Formula	Space group	System	experiment	Functional	Remark	Result
orthorhombic GaAl2BN4	#42	neutral B_Ga, vs. pure elements, 32 atoms/cell	-	PBE	-	energy of formation -0.54 eV
YRe2GeC	Cmcm	-	-	PBE	-	calculated band gap Eg 0.00 eV
W2MoTe3SSe2	-	2D sheet	-	WC	doubtful	EA 3.65 eV
Al4AsP3	P-43m	-	-	GFN1-xTB (tight binding)	-	bulk elastic modulus 70 GPa
TaWGeSi3	Amm2	(010) surface, 4.6 Å film	-	PBEsol	-	surface energy per unit area 2.20 J/m²
monoclinic silica(010) surface	#9	13.1 Å thick layer	bulk SiO2 (P42/mnm): optical gap = 8.75 eV (single crystal, 290 K, optical absorption threshold)	HSE06@PBE	-	calculated Eg (direct) 3.690 eV
orthorhombic Ti3Ta2Si3	#40	As_Si (site 3 of 3), 1 in every 12 substituted	-	SevenNet-0 (machine-learned potential)	-	ΔE_sub -0.05 eV
β-Si3N4	P63/m	(0001) surface, 5.9 Å film	-	HSE06@PBE	-	valence band maximum below the vacuum level 7.04 eV
Mo3SeS5	-	2D sheet	-	PBE	doubtful	EA 3.90 eV
monoclinic Ge3Si3N8	#6	Sb_Ge (site 2 of 3), 1 in every 6 substituted	-	PET-OMat-S (machine-learned potential)	-	ΔE_sub 3.71 eV
rhombohedral Ag2Al5(11-20) surface	#166	7.2 Å thick layer	-	EAM (force field)	-	surface energy per unit area 1.07 J/m²
cubic PbGe(110) surface	#216	13.7 Å thick layer	-	AM05	doubtful: it includes the strain energy of another functional's geometry	surface energy per unit area 0.55 J/m²